DFT results

r2SCAN+D3(BJ)-ATM predicts that Ag2ZnSnS4 in Pmn21 has a hole effective mass (harmonic mean over directions) of 0.436 mₑ and an E − E(I-4) of 11.09 meV/atom. HSE06@PBE predicts that a sheet of arsenic triselenide has an electron affinity of 3.48 eV. LDA predicts that ordered Mg0.5Zn0.5SiAs2 in I-4, no. 82 has a theoretical band gap of 1.00 eV. PBE predicts that ordered Hg0.5Zn0.5S0.5Se0.5 in R3m, no. 160 (+2% biaxial strain in the (0001) plane) has a strain perpendicular to the (0001) plane of -1.403 %. rigid-ion Morse (force field) predicts that ordered CaZr0.5Ti0.5O3 in P4/mmm, no. 123 has a cell volume per atom of 12.7 Å³/atom. CHGNet 0.3.0+D3(BJ) (machine-learned potential) predicts that Li2TaPO6 in R3 has a Hill-averaged shear modulus G_H of 45.87 GPa, a VRH-averaged elastic modulus E of 118.5 GPa, a single-crystal elastic constant C11 of 230.6 GPa, a single-crystal elastic constant C12 of 101.8 GPa, a single-crystal elastic constant C13 of 29.73 GPa and a single-crystal elastic constant C33 of 132.2 GPa. r2SCAN predicts that ordered Ba0.5Sr0.5TiO3 in Fm-3m, no. 225 (+1% uniaxial strain along [110], other dimensions held) has a nearest-neighbor distance averaged over all atoms of 2.147 Å, a min. O–1NN distance of 1.979 Å and a maximum first-shell O–neighbour separation r_max of 1.989 Å. Experimentally, SmRuSi (P4/nmm) has a saturation moment per atom of 0.05 μB (magnetization). PBEsol gives SmRuSi in P4/nmm, no. 129 a net magnetization of 2.02 μB/atom.